Simulation summary

At the HSE12s level, orthorhombic Nb2TaN3 (No. 38) shows a mean atomic volume of 10.6 Å3/atom.
According to DFT (PBEsol), tetragonal Sc2Sr3O5Se (No. 123) has a mean atomic volume of 16.2 Å3/atom.
According to vdW-DF3-opt2, rhombohedral Pd3PtSr2 (No. 166) has a mean atomic volume of 20.0 Å3/atom.
According to hybrid DFT (HSE06), NiCuIn (Amm2) has a mean atomic volume of 16.3 Å3/atom.
At the r²SCAN+SOC level, Sr2IrPtN2 (Pmmm) shows a mean atomic volume of 18.7 Å3/atom.
At the TPSS level, cubic SnNiNb (No. 216) shows a mean atomic volume of 17.7 Å3/atom.
According to DFT (r2SCAN), Ga5AlN2P4 (P3m1) (-0.8% biaxial strain in the (11-20) plane) has a mean atomic volume of 17.0 Å3/atom.
According to PET-OMAD-S (machine-learned potential), tetragonal AlCu2Sc3 (No. 123) has a mean atomic volume of 17.3 Å3/atom.
At the DFT (PBEsol) level, monoclinic Al2Cu3Ag2 (No. 12) (uniaxial strain ∥ [001]: -3%) (remark: doubtful: it relaxed to a cell whose proportions differ from the given one's by over 8%) shows a mean atomic volume of 13.8 Å3/atom.
At the hybrid DFT (HSE06) level, orthorhombic Al2InAs3 (No. 44) shows a mean atomic volume of 24.5 Å3/atom.
At the DFT (LDA) level, tetragonal Al2ZnCoY (No. 107) shows a mean atomic volume of 16.4 Å3/atom.
According to PBEsol+D3(BJ), Cu2GaBSe4 (I-4) has a mean atomic volume of 18.5 Å3/atom.
At the MACE-MPA-0 (machine-learned potential) level, triclinic Mo8W2NbTa (No. 2) ((100) in-plane biaxial strain of +1.2%) shows a mean atomic volume of 16.3 Å3/atom.
At the DFT (r2SCAN) level, wurtzite MgTe (No. 186) (uniaxial strain ∥ [11-20]: -1%) shows a mean atomic volume of 33.7 Å3/atom. In experiments on unstrained MgTe (P63mc), the volume is 33.00 Å³/atom (diffraction).
At the DFT (r2SCAN) level, rhombohedral Al5In2Sb4As3 (No. 160) (at p = 3 GPa) shows a mean atomic volume of 26.9 Å3/atom.
According to DFT (PBEsol), trigonal AlAgS2 (No. 156) ((0001) in-plane biaxial strain of +1.5%) has a mean atomic volume of 18.2 Å3/atom. Measurements on unstrained AlAgS2 (P3m1) find a volume of 18.14 Å³/atom (diffraction).